Formula & Symmetry & Case & Theory & Remark & Result & experiment \\
\hline
intermetallic LiNbCoAl & P4$_{2}$/mmc, tetragonal & - & GGA-PBEsol & - & density of states within about 0.4 eV of the Fermi level 0.551 states/eV per atom; spin polarisation near the Fermi level -1.09 %; largest spin moment on one atom 0.602 μB; energy relative to the F-43m order 230.9 meV/atom & - \\
palladium gold silicide (PdAuSi$_{4}$) & P4/mmm, tetragonal & - & GGA-PBEsol & - & density of states within about 0.2 eV of the Fermi level 0.480 states/eV per atom & - \\
intermetallic MgPt$_{2}$Al & P4/mmm, tetragonal & - & SevenNet-l3i5 (machine-learned potential) & - & elastic constant C44 57.21 GPa; Poisson's ratio (Hill average) 0.356; longitudinal speed of sound in a polycrystal 4.197 km/s; transverse speed of sound in a polycrystal 1.982 km/s; elastic Debye temperature 267.6 K & - \\
MgBeSnPbP$_{4}$ & Ama2, orthorhombic & - & SCAN & - & calculated band gap 0.00 eV & - \\
MgSc2SiO6 & R-3 & - & DSH & - & calculated smallest direct gap 8.086 eV & - \\
Sr$_{2}$CuGaO$_{3}$S & P4/nmm, tetragonal & sheared by +1.8% between the [001] and [110] axes & HSE & - & calculated smallest direct gap 2.040 eV; hole mass (harmonic mean over directions) 0.982 m_e; energy relative to the unstrained cell 0.902 meV/atom; shear stress 1.084 GPa & unstrained Sr2CuGaO3S (P4/nmm): band gap = 2.43 eV (powder, diffuse reflectance) \\
rubidium mercury fluoride (Rb$_{2}$HgF$_{6}$) & Fm$\bar{3}$m, cubic & -1.6% [001] uniaxial strain & PET-OMat-S (machine-learned potential) & - & energy relative to the unstrained cell 0.220 meV/atom; uniaxial stress, positive in tension -0.218 GPa & - \\
In$_{2}$Ga$_{3}$As$_{4}$Sb & I$\bar{4}$m2, tetragonal & -1% [100] uniaxial strain & r²SCAN & - & lattice constant c 29.92 Å; density 5.490 g/cm³; mean distance to the nearest neighbour 2.541 Å; shortest distance from Ga to its first shell of neighbours 2.482 Å; longest distance from Ga to its first shell of neighbours 2.498 Å; mean transverse strain 0.235 % & - \\
scandium titanium tantalum oxide (ScTiTaO$_{6}$) & P$\bar{3}$1c, trigonal & - & GGA-PBEsol & without LO-TO splitting & highest zone-center phonon 749 cm-1 & - \\
rubidium cadmium bismuth bromide (RbCdBiBr$_{6}$) & P312, trigonal & - & WC & doubtful: it relaxed to a cell whose proportions differ from the given one's by over 8% & hole mass (harmonic mean over directions) 2.144 m_e; shear modulus (Hill average) 4.53 GPa; elastic constant C44 4.75 GPa & - \\
intermetallic Al$_{4}$Co$_{5}$ & I4/mmm, tetragonal & at the lattice parameters of Fe$_{4}$Co$_{5}$ & r²SCAN & - & bulk modulus 196 GPa & - \\
tin dioxide & I4/m, tetragonal & sheared by +1.12% between the [100] and [001] axes & GW (G₀W₀@r2SCAN) & - & calculated smallest direct gap 4.006 eV & unstrained SnO2 (tetragonal, P42/mnm): band gap = 3.6 eV \\